hexagonal MnPtGa in P6_3/mmc, No. 194
functional: optB86b-vdW
volume: 14.7 Å³/atom
experimental value: volume 15.08 Å³/atom (diffraction)

Cu2MnIn in Fm-3m
functional: r2SCAN
volume: 14.7 Å³/atom
experimental value: volume 14.80 Å³/atom (diffraction)

molybdenum hemicarbide in Pbcn, No. 60
functional: PBE
volume: 12.5 Å³/atom

strontium dioxide in I4/mmm, No. 139
functional: rVV10
volume: 14.3 Å³/atom
experimental value: volume 13.76 Å³/atom (diffraction)

ZnSO4·7H2O in P212121
functional: vdW-DF3-opt2
volume: 8.7 Å³/atom

akimotoite (magnesium metasilicate) in R-3, No. 148
functional: HSE06
volume: 8.7 Å³/atom
experimental value: volume 8.75 Å³/atom (diffraction)

ZrI3 in Pmmn
functional: B3LYP
remark: it relaxed far from the starting structure
volume: 111.4 Å³/atom
experimental value: ZrI3 (P63/mcm): volume 37.78 Å³/atom (diffraction)

vacancy-ordered double perovskite cesium hexabromostannate(IV)
functional: r²SCANh
volume: 36.7 Å³/atom

MnPt in P4/mmm
functional: BEEF-vdW
volume: 15.1 Å³/atom
experimental value: volume 13.79 Å³/atom (diffraction)

zinc-blende aluminum monophosphide in F-43m, No. 216
functional: PBE+D3
volume: 20.3 Å³/atom

erbium trichloride in C2/m, No. 12
functional: LDA
volume: 27.4 Å³/atom

Ba2InSbSe5 in Cmc2_1, No. 36
functional: BLYP
volume: 33.4 Å³/atom
experimental value: volume 29.56 Å³/atom (153 K, diffraction)

PGO in P3, No. 143
functional: HSE06
volume: 17.7 Å³/atom
experimental value: volume 16.95 Å³/atom (298 K, diffraction)

orthorhombic zinc monoantimonide
functional: r²SCAN+D3
volume: 23.9 Å³/atom
experimental value: volume 24.41 Å³/atom (diffraction)

CZGeSe in I-4, No. 82
functional: SCAN
volume: 21.6 Å³/atom
experimental value: Cu2ZnGeSe4 (I-42m): volume 21.73 Å³/atom (diffraction)

K2AgVS4 in Fddd, No. 70
functional: SCAN
volume: 25.8 Å³/atom
experimental value: volume 26.18 Å³/atom (diffraction)

c-boron monoarsenide
functional: r²SCAN, at 300 K with vibrations
volume: 13.8 Å³/atom
experimental value: volume 13.63 Å³/atom (diffraction)

trinickel boride in Pnma, No. 62
functional: HSEsol
volume: 8.9 Å³/atom
experimental value: volume 9.48 Å³/atom (293 K, diffraction)

forsterite (dimagnesium silicate) in Pnma, No. 62
functional: AM05
volume: 10.5 Å³/atom
experimental value: volume 10.34 Å³/atom (296 K, diffraction)

B1 barium monotelluride
functional: revPBE+D3
volume: 42.1 Å³/atom
experimental value: volume 42.62 Å³/atom (diffraction)

BaHo2CuO5 in Pnma, No. 62
functional: HSE06
volume: 13.5 Å³/atom
experimental value: volume 13.67 Å³/atom (diffraction)

D022 VNi3 in I4/mmm, No. 139
functional: B3LYP
volume: 11.2 Å³/atom
experimental value: volume 11.14 Å³/atom (diffraction)

beta-dimolybdenum nitride
functional: PBE
volume: 12.1 Å³/atom
experimental value: volume 11.76 Å³/atom (diffraction)

chalcopyrite CuInSe2 in I-42d
functional: vdW-DF-cx
volume: 24.4 Å³/atom
experimental value: volume 24.26 Å³/atom (diffraction)